{"compound": "C28H30O2S2", "space_group": "P-1, triclinic", "system": "at 3 GPa", "method": "SCC-DFTB+LJ (tight binding)", "remark": "doubtful", "average electron effective mass [m₀]": 7.47}
{"compound": "SnPt2Mn", "space_group": "Fm-3m, cubic", "method": "PBEsol+DMFT", "highest long-lived on-site d-electron moment in the paramagnetic (PM) phase [μB]": 3.922, "largest equal-time local magnetic moment of any d shell [μB]": 4.017}
{"compound": "Ir2Cu4Al9", "space_group": "P-3m1", "method": "SevenNet-0 (machine-learned potential)", "shear modulus (VRH average) [GPa]": 19.66, "polycrystalline Young's modulus (Hill) [GPa]": 55.84, "single-crystal elastic constant C11 [GPa]": 140.1, "single-crystal elastic constant C12 [GPa]": 104.2, "single-crystal elastic constant C13 [GPa]": 93.04, "single-crystal elastic constant C33 [GPa]": 197.9}
{"compound": "CoTi3Hf3SeS", "space_group": "P-6, hexagonal", "method": "DFT (PBEsol)", "calculated electronic band gap [eV]": 0.00}
{"compound": "Al4Ir2Fe", "space_group": "I4/mmm, tetragonal", "method": "DFT (PBEsol)", "E_f [eV per atom]": -0.63}
{"compound": "Bi5SbS4Te5", "space_group": "P3m1, trigonal", "method": "HSE06+D3(BJ)", "calculated direct band gap [eV]": 0.601}
{"compound": "CrMn2B6", "space_group": "P6/mmm, hexagonal", "method": "MS-PBEl", "magnetic moment [μB per atom]": 0.61}
{"compound": "V2TiHfGe2", "space_group": "Cmmm, orthorhombic", "method": "DFT (LDA)", "calculated electronic band gap [eV]": 0.00}
{"compound": "ClF", "space_group": "P21/c", "method": "r²SCAN+D3(BJ)", "unit cell dimension b [Å]": 3.776, "c lattice constant [Å]": 6.378, "crystal density [g/cm^3]": 2.521, "average nearest-neighbor distance [Å]": 1.663, "lattice parameter β (conventional cell) [degrees]": 104.6}
{"compound": "NiSi", "space_group": "Pmmn, orthorhombic", "system": "shear strain of +3.6% between the [100] and [001] directions", "method": "DFT (PBEsol)", "DOS near E_F (about ±0.2 eV) [states/eV per atom]": 0.283, "mean magnitude of the group velocity on the Fermi surface [10⁵ m/s]": 5.874, "strain energy [meV per atom]": 5.441, "shear stress [GPa]": 4.280}
{"compound": "Ca2NbO4", "space_group": "I4/mmm", "method": "MACE-MPA-0 (machine-learned potential)", "remark": "without LO-TO splitting", "highest Γ-point phonon frequency [cm^-1]": 636}
{"compound": "Rn", "space_group": "P6_3/mmc, hexagonal", "method": "DFT (LDA)", "shear modulus (VRH average) [GPa]": 3.29, "polycrystalline Young's modulus (Hill) [GPa]": 8.49, "energy relative to the face-centred cubic (fcc) structure [meV per atom]": -0.09, "Poisson's ratio (Hill)": 0.289}
{"compound": "C27H22N2O", "space_group": "P-1, triclinic", "system": "at 1 GPa", "method": "DFT (LDA)", "directionally averaged hole effective mass (harmonic mean) [m₀]": 2.281}
{"compound": "Co2Ta", "space_group": "Fd-3m, cubic", "system": "+1.5% (001) biaxial strain, out-of-plane dimension fixed", "method": "DFT (PBEsol)", "magnetic moment [μB per atom]": 0.22}
{"compound": "YSi2", "space_group": "P6/mmm", "method": "SCAN", "V/N [Å³ per atom]": 19.0, "experiment": "volume 17.53 Å³/atom (diffraction)"}
{"compound": "Al3Ga2O8", "space_group": "C2/m, monoclinic", "system": "ε = -1.5% along [100], all other strain components zero", "method": "DFT (PBEsol)", "DOS near E_F (about ±0.4 eV) [states/eV per atom]": 0.369, "strain energy [meV per atom]": 2.157, "σ (uniaxial, tension positive) [GPa]": -4.364}
{"compound": "RuAlMo4N2", "space_group": "P-6m2, hexagonal", "system": "uniaxially strained by -0.5% along [11-20]", "method": "DFT (PBEsol)", "DOS near E_F (about ±0.2 eV) [states/eV per atom]": 0.628, "strain energy [meV per atom]": 0.162, "σ (uniaxial, tension positive) [GPa]": -1.061}
{"compound": "BiAuEu", "space_group": "P6_3/mmc, hexagonal", "method": "SevenNet-0 (machine-learned potential)", "V/N [Å³ per atom]": 29.5}
{"compound": "LiNbO3-type SnZnO3", "system": "uniaxially strained by +2.4% along [1-100]", "method": "SCAN+rVV10", "calculated electronic band gap [eV]": 1.81, "experiment": "unstrained SnZnO3 (R3c): band gap 3.4 eV"}
{"compound": "SnNa2MgSe4", "space_group": "I-4, tetragonal", "method": "PET-MAD-S 1.6 (machine-learned potential)", "remark": "without LO-TO splitting", "highest Γ-point phonon frequency [cm^-1]": 295}
{"compound": "SnTiSe4", "space_group": "Imm2, orthorhombic", "method": "MS0", "remark": "doubtful: it includes the strain energy of another functional's geometry", "E_f [eV per atom]": -0.65}
{"compound": "cubic perovskite NiRbF3", "method": "DFT (r2SCAN)", "magnetic moment [μB per atom]": 0.00, "experiment": "NiRbF3 (6H hexagonal perovskite, P63/mmc): saturation moment per atom 0.152 μB (4.2 K)"}
{"compound": "Pb2Mg6Se4Te3S", "space_group": "Fmm2", "method": "PET-OMat-S (machine-learned potential)", "lowest optical phonon frequency at Γ (imaginary shown as negative) [cm^-1]": 21.28}
{"compound": "CaMgAg2Au3", "space_group": "C2", "method": "HSE12s", "remark": "doubtful", "DOS near E_F (about ±0.2 eV) [states/eV per atom]": 0.309}